DFT results

| crystal | space group | case | functional | remark | result | expt. |
|---|---|---|---|---|---|---|
| antifluorite Na$_{2}$Se | - | under uniaxial strain of -3% in the [001] direction | PET-OMAD-S (machine-learned potential) | - | mean lattice thermal conductivity at 300 K 3.805 W/(m K); lattice thermal conductivity across the c axis at 300 K 3.833 W/(m K); lattice thermal conductivity along the c axis at 300 K 3.749 W/(m K); mean lattice thermal conductivity at 300 K with a single isotope of each element 3.841 W/(m K) | - |
| NaLi$_{2}$Sb | Fm-3m, cubic | under an applied pressure of 7.5 GPa | r2SCAN0 | - | calculated smallest direct gap 4.153 eV | - |
| antifluorite Na$_{2}$S | - | +2% (001) biaxial strain | DFT (LDA) | - | energy relative to the unstrained cell 3.717 meV/atom; mean in-plane stress, positive in tension 1.324 GPa | - |
| L12 Pt$_{3}$In | - | -1.5% (001) biaxial strain | DFT-PBEsol | - | resistivity from phonons at 300 K (in the basal plane) 18.96 μΩ cm; resistivity from phonons at 300 K (along c) 21.06 μΩ cm; electron-phonon coupling constant λ 0.389; electrons' mean free path at 300 K 5.804 nm | - |
| ZB InP | - | under uniaxial strain of +1.2% in the [111] direction | DFT-PBEsol | - | lattice constant a 5.894 Å; density 4.730 g/cm³; mean distance to the nearest neighbour 2.549 Å; shortest distance from In to its first shell of neighbours 2.549 Å; longest distance from In to its first shell of neighbours 2.561 Å; mean transverse strain -0.280 % | unstrained InP (cubic, F-43m): a = 5.869 Å, density 4.79 g/cm³ |
| tetragonal ZrO$_{2}$ | - | +2% (001) biaxial strain | DFT-PBEsol | - | energy relative to the unstrained cell 14.58 meV/atom; mean in-plane stress, positive in tension 10.64 GPa | - |
| Ba2NH | R-3m | - | RPBE | - | volume 26 Å³/atom | volume 23.97 Å³/atom (293 K, diffraction) |
| rhombohedral Al4C3 | R-3m | at 8 GPa | PBEsol on HSE06 bands+SOC | - | electron mobility at 300 K (mean over directions) 292.1 cm²/(V s); electron mobility at 300 K (in the basal plane) 361.2 cm²/(V s); electron mobility at 300 K (along c) 153.9 cm²/(V s); hole mobility at 300 K (mean over directions) 21.83 cm²/(V s); hole mobility at 300 K (in the basal plane) 27.57 cm²/(V s) | - |
| Al$_{3}$BN$_{4}$ | P-43m, cubic | - | DFT-PBEsol | - | shear modulus (Hill average) 145.3 GPa; Young's modulus (Hill average) 360.5 GPa; highest zone-centre vibration of the computed cell 759.5 cm⁻¹; energy of mixing from BN and AlN in the F-43m structure 214.9 meV/atom; Poisson's ratio (Hill average) 0.240; Vickers hardness (empirical estimate) 21.94 GPa | - |
| rock-salt SnTe | Fm-3m | at 6 GPa | DFT-PBEsol | - | longitudinal speed of sound in a polycrystal 4.088 km/s; transverse speed of sound in a polycrystal 2.234 km/s; elastic Debye temperature 244.1 K | SnTe (Fm-3m) at ambient pressure: longitudinal speed of sound 3005 m/s, transverse speed of sound 1750 m/s, or 1.75 km/s (ultrasonic pulse echo); SnTe (cubic, Fm-3m) at ambient pressure: Debye temperature 140 K |
| tetragonal KHF$_{2}$ | - | - | SCAN | doubtful | hole mass (harmonic mean over directions) 4.829 m_e | - |
| wurtzite ZnS | P63mc | at 7.5 GPa | DFT-PBE | - | hole mass (harmonic mean over directions) 0.453 m_e | ZnS (P63mc) at ambient pressure: hole mass 1.4 m_e (along c, top) |
| SrGaSnH | P3m1, trigonal | - | DFT-PBEsol | - | volume 21 Å³/atom | volume 22.59 Å³/atom (diffraction) |
| B2 HfRu | Pm-3m, cubic | - | DFT-PBEsol | - | volume 16 Å³/atom | volume 16.90 Å³/atom (diffraction) |
| 3C-SiC | F-43m, cubic | under uniaxial strain of +1% in the [110] direction | PET-MAD-S 1.6 (machine-learned potential) | - | volume 10 Å³/atom | unstrained SiC (F-43m): volume 10.35 Å³/atom (diffraction) |
| hexagonal diamond Si | - | - | RPBE | - | energy relative to the diamond structure 11.35 meV/atom | - |
| rock-salt NbC | Fm-3m | at 4 GPa | DFT-r2SCAN | - | density of states within about 0.2 eV of the Fermi level 0.340 states/eV per atom; mean Fermi velocity 8.684 10⁵ m/s | - |
| NaAlGe | P4/nmm, tetragonal | - | PW91 | - | formation energy -0.2 eV/atom | - |
| villiaumite (NaF) | - | - | PET-OMAD-S (machine-learned potential) | - | bulk modulus 46 GPa | bulk modulus 48.2 GPa (300 K, adiabatic) |
| ordered KI$_{0.5}$Cl$_{0.5}$ | P4/mmm, tetragonal | - | DFT-PBE | - | hole mass (harmonic mean over directions) 1.198 m_e; energy of mixing from KCl and KI in the Fm-3m structure 48.00 meV/atom | - |
| CdCSe$_{3}$ | R-3c, rhombohedral | - | SevenNet-0+D3(BJ) (machine-learned potential) | - | elastic constant C44 11.46 GPa; Poisson's ratio (Hill average) 0.410; longitudinal speed of sound in a polycrystal 3.352 km/s; transverse speed of sound in a polycrystal 1.311 km/s; elastic Debye temperature 155.5 K | - |
| rock-salt ZrN | Fm-3m | - | DFT-PBEsol | - | volume 12 Å³/atom | volume 11.99 Å³/atom (diffraction) |
| wurtzite ZnO | - | - | Tersoff (force field) | - | volume 12 Å³/atom | volume 11.90 Å³/atom (298 K, diffraction) |
| TiSiC$_{2}$ | P-4m2, tetragonal | - | DFT (LDA) | - | shear modulus (Hill average) 74.02 GPa; Young's modulus (Hill average) 197.6 GPa; elastic constant C11 378.4 GPa; elastic constant C12 62.68 GPa; elastic constant C13 149.9 GPa | - |